{"compound": "In2AlPSb2", "space_group": "No. 8", "system": "at 4 GPa", "method": "PET-OMat-S (machine-learned potential)", "volume [Å³/atom]": 28.5}
{"compound": "TiNbWCu", "space_group": "No. 47", "method": "r2SCAN+SOC", "volume [Å³/atom]": 15.5}
{"compound": "Mg2GeO4", "space_group": "No. 74", "method": "rigid-ion Morse (force field)", "volume [Å³/atom]": 10.6, "experiment": "Mg2GeO4 (Fd-3m): volume 10.01 Å³/atom (diffraction)"}
{"compound": "Sr2PtH4", "space_group": "No. 139", "system": "+2% biaxial strain in the (001) plane", "method": "LDA+SOC", "volume [Å³/atom]": 13.8}
{"compound": "RbGaH", "space_group": "R-3m", "method": "WC", "volume [Å³/atom]": 23.6}
{"compound": "RhPt2Sn", "space_group": "P4/mmm", "system": "-1.2% uniaxial strain along [110]", "method": "PBEsol", "volume [Å³/atom]": 15.5}
{"compound": "Zr2AsPTeSe", "space_group": "Cm", "method": "MACE-MPA-0 (machine-learned potential)", "volume [Å³/atom]": 21.4}
{"compound": "MoSnO4", "space_group": "No. 198", "method": "HSE06", "volume [Å³/atom]": 18.0}
{"compound": "Ga3P2As", "space_group": "P3m1", "system": "-1.5% biaxial strain in the (0001) plane", "method": "PBEsol", "volume [Å³/atom]": 20.4}
{"compound": "Ba2HfO4", "space_group": "No. 55", "method": "r2SCAN-L", "volume [Å³/atom]": 16.7}
{"compound": "Sc2IrCu", "space_group": "No. 225", "method": "HSE06", "volume [Å³/atom]": 16.8}
{"compound": "moganite (SiO2)", "system": "+0.5% biaxial strain in the (010) plane", "method": "BKS (force field)", "remark": "doubtful", "volume [Å³/atom]": 12.2, "experiment": "unstrained SiO2 (C2/c): volume 12.67 Å³/atom (298 K, diffraction)"}
{"compound": "NbMo4Si", "space_group": "No. 38", "method": "r2SCAN+SOC", "volume [Å³/atom]": 15.4}
{"compound": "Al4BAs4Sb", "space_group": "No. 160", "method": "PBEsol", "volume [Å³/atom]": 22.2}
{"compound": "Ti2WNi", "space_group": "Fm-3m", "system": "+1% uniaxial strain along [001]", "method": "PBEsol", "volume [Å³/atom]": 14.3}
{"compound": "Y2PdAl6", "space_group": "No. 164", "method": "optB88-vdW", "volume [Å³/atom]": 19.2}
{"compound": "LaIrSiC", "space_group": "No. 129", "method": "MACE-MPA-0 (machine-learned potential)", "volume [Å³/atom]": 17.4}
{"compound": "CN", "space_group": "No. 58", "method": "HSE06", "volume [Å³/atom]": 6.1}
{"compound": "Ga3ScO6", "space_group": "No. 148", "method": "GFN1-xTB (tight binding)", "volume [Å³/atom]": 10.3}
{"compound": "In2GaAlSb3As", "space_group": "No. 1", "method": "r2SCAN", "volume [Å³/atom]": 30.2}
{"compound": "NbRu3", "space_group": "No. 139", "method": "optB88-vdW", "volume [Å³/atom]": 14.9}
{"compound": "L12 Mn3Ge", "space_group": "Pm-3m", "method": "SCAN+rVV10", "volume [Å³/atom]": 13.0}
{"compound": "hexagonal MoTe2", "system": "-1% uniaxial strain along [11-20]", "method": "r2SCAN+rVV10", "volume [Å³/atom]": 25.6, "experiment": "unstrained MoTe2 (P63/mmc): volume 24.96 Å³/atom (diffraction)"}
{"compound": "Al5P2Sb3", "space_group": "R3m", "method": "PBE0-1/3", "volume [Å³/atom]": 25.4}
{"compound": "RbKAuAs", "space_group": "No. 11", "system": "-2.25% biaxial strain in the (010) plane", "method": "PBEsol", "volume [Å³/atom]": 29.6}
{"compound": "BaCuSn3", "space_group": "No. 107", "method": "r2SCAN", "volume [Å³/atom]": 26.9}
{"compound": "Cd5SSe2Te2", "space_group": "R3m", "method": "r2SCAN", "volume [Å³/atom]": 24.4}
{"compound": "YPb2SbO6", "space_group": "No. 12", "method": "r2SCAN+rVV10", "volume [Å³/atom]": 14.2, "experiment": "YPb2SbO6 (C2/c): volume 14.33 Å³/atom (300 K, diffraction)"}
{"compound": "ZnLa3O", "space_group": "No. 221", "method": "HSE12s", "volume [Å³/atom]": 25.6}
{"compound": "BiAuF6", "space_group": "No. 225", "method": "MACE-MPA-0 (machine-learned potential)", "volume [Å³/atom]": 21.2}
{"compound": "WTaNbRu3", "space_group": "No. 99", "method": "PBEsol", "volume [Å³/atom]": 15.3}
{"compound": "Cs2NaTaTe2Se2", "space_group": "C2", "method": "SCAN", "volume [Å³/atom]": 39.1}